Computed values

Calculations on hexagonal MoTiW2Te8 (P-6m2) with r2SCAN+rVV10 yield a ΔEf of -0.29 eV per atom. With r²SCAN, we obtain for monoclinic scandium tantalate (C2/m) a lowest optical phonon frequency at Γ (imaginary shown as negative) of 71.21 cm-1. With GGA-PBEsol, we obtain for hexagonal CoMnGe a net spin moment of 0.93 μ_B/atom. Measurements on CoMnGe (P63/mmc) find a saturation moment per atom of 0.92 μB (Ni2In type, approximate). With r²SCAN, we obtain for hexagonal Nb4B2SnSb (P-6m2) a V/N of 16.5 Å^3/atom. Calculations on tetragonal SnY2La4SiC2 (I4/mmm) with HISS (remark: doubtful: the cell and its end members may not have kept one structure) yield an excess enthalpy over a mechanical mixture of Fm-3m Y6SnSiC2 and Fm-3m La6SnSiC2 of 30.69 meV atom⁻¹. With DFT-LDA, we obtain for orthorhombic MoZr2HfN4 (Pmmm) a N(E) within ~0.2 eV of EF of 0.379 states/eV per atom. With PET-OMat-S (machine-learned potential), we obtain for tetragonal In4AuNi (P4/mmm) a bulk modulus B0 of 60 GPa. Calculations on rhombohedral Hg3Cd4S6Se (R3m) with PET-MAD-S 1.6+D3(BJ) (machine-learned potential) yield a C44 of 10.82 GPa, a VRH Poisson's ratio of 0.400, a longitudinal wave speed cL in a polycrystal of 3.520 km s⁻¹, an isotropic aggregate VS of 1.439 km s⁻¹ and an elastic-constant Debye temperature TD of 164.2 K. With GGA-PBEsol, we obtain for hexagonal In6AgPt (P-6m2) a ΔEf of 0.01 eV per atom. With HSE, we obtain for tetragonal ZnRh2Ge (P4/mmm) a bulk modulus B0 of 198 GPa. Calculations on triclinic SnCdCuAgSeS3 (P1) with HSE yield a V/N of 23.9 Å^3/atom. Calculations on NaGeAs (P63mc) with HSE yield a V/N of 23.6 Å^3/atom. With r²SCAN, we obtain for CsPbBr3 (R-3c) (-3% biaxial strain in the (0001) plane) an energy difference ΔE with respect to the unstrained lattice of 6.666 meV atom⁻¹ and a mean in-plane stress σ∥ (positive = tensile) of -0.846 GPa. Calculations on tetragonal Hg2SnMgS4 (I-42m) with GGA-PBEsol (remark: doubtful) yield an electron band mass of 0.52 m_e. Calculations on rhombohedral SnCa3Sr3S8 (R-3m) (-3% [11-20] uniaxial strain) with HSE yield a calculated energy band gap of 1.98 eV. With GGA-PBEsol, we obtain for KIn2 (Imma) a N(E) within ~0.2 eV of EF of 0.591 states/eV per atom, a Hill-averaged shear modulus GH of 11.46 GPa, an E_Hill of 29.73 GPa, a VRH Poisson's ratio of 0.297, a longitudinal wave speed cL in a polycrystal of 2.876 km s⁻¹ and an isotropic aggregate VS of 1.545 km s⁻¹. Calculations on orthorhombic Sb2SiO5 (Cmc21) with MACE-MPA-0+D3(BJ) (machine-learned potential) yield an elastic-constant Debye temperature TD of 375.1 K. With r²SCAN, we obtain for trigonal Li4Se3S (P3m1) (sheared by +3.6% between the [0001] and [11-20] axes) (remark: without LO-TO splitting) an ω_max(Γ) of 357 cm-1. With optB88-vdW, we obtain for tetragonal AgPtIn2 (P4/mmm) a N(E) within ~0.2 eV of EF of 0.321 states/eV per atom. Calculations on GaCl2I (C2/m) with r2SCAN+D3(BJ) yield a unit-cell edge length a of 12.08 Å, a lattice parameter b of 7.423 Å, a lattice parameter c of 7.385 Å, a density ρ of 3.230 g/cm3, an average distance from each atom to its closest neighbor of 2.260 Å and a lattice angle β of the conventional cell of 123.8 deg. With rMGGAC, we obtain for Cs2H2SSe (Pm) a hole eff. mass (directional harmonic avg.) of 1.368 m_e. With vdW-DF-cx, we obtain for cubic Ga3Mg (Pm-3m) a V/N of 18.7 Å^3/atom. Calculations on orthorhombic Ca4SeTe3 (Cmmm) (-1.5% [010] uniaxial strain) with HSE12s yield a calculated energy band gap of 2.30 eV. Calculations on tetragonal MnPtNi2 (P4/mmm) with r²SCAN yield a N(E) within ~0.2 eV of EF of 0.507 states/eV per atom, a Fermi-surface average of vF of 4.697 10⁵ m/s, a spin polarisation near the Fermi level of -16.28 % and a largest single-site spin moment (m_max) of 3.805 μB. With r²SCAN, we obtain for chalcopyrite silver aluminum sulfide (I-42d) (pressurized to 0.5 GPa) a V/N of 21.1 Å^3/atom. In the lab, AgAlS2 (I-42d) at ambient pressure shows a volume of 20.80 Å³/atom (diffraction). With PET-OMAD-S (machine-learned potential), we obtain for tetragonal Y2Sc3N5 (I4/mmm) a lowest optical phonon frequency at Γ (imaginary shown as negative) of 119.2 cm-1. Calculations on trigonal Bi2CaO6 (P-31m) with PBEsol+D3(BJ) yield a ΔEf of -1.38 eV per atom. With r2SCAN+rVV10, we obtain for tetragonal Pd2CoAgAs2 (P-4m2) (with the lattice vectors of RhCoPd2As2) a net spin moment of 0.24 μ_B/atom. With r²SCAN, we obtain for B2 FeCo (Pm-3m) ((111)-plane biaxial strain: -3%) a unit-cell edge length a of 2.798 Å, a density ρ of 8.712 g/cm3, an average distance from each atom to its closest neighbor of 2.397 Å, a shortest bond length from Fe to its first coordination sphere of 2.397 Å, a longest Fe bond length in the first coordination shell of 2.500 Å and a relative change in the (111) interplanar spacing of 1.731 %. When unstrained FeCo (wairauite, Pm-3m) is measured, the density is 8.2 g/cm³. When unstrained FeCo (simple cubic, Pm-3m) is measured, a = 2.85 Å. With CHGNet 0.3.0 (machine-learned potential), we obtain for InAl4AsSb4 (R3m) (+1.5% uniaxial strain along [11-20]) an energy difference ΔE with respect to the unstrained lattice of 0.341 meV atom⁻¹ and a σ_uniaxial (tensile > 0) of 0.304 GPa. With GGA-PBEsol, we obtain for cubic WVSr2O6 (Fm-3m) (remark: not the ground state) a N(E) within ~0.2 eV of EF of 0.399 states/eV per atom, a spin polarisation near the Fermi level of 29.60 % and a largest single-site spin moment (m_max) of 0.642 μB. With LDA (VWN), we obtain for orthorhombic Ni2PdPt (Cmmm) a N(E) within ~0.4 eV of EF of 1.599 states/eV per atom, a spin polarisation near the Fermi level of -42.62 % and a largest single-site spin moment (m_max) of 0.746 μB.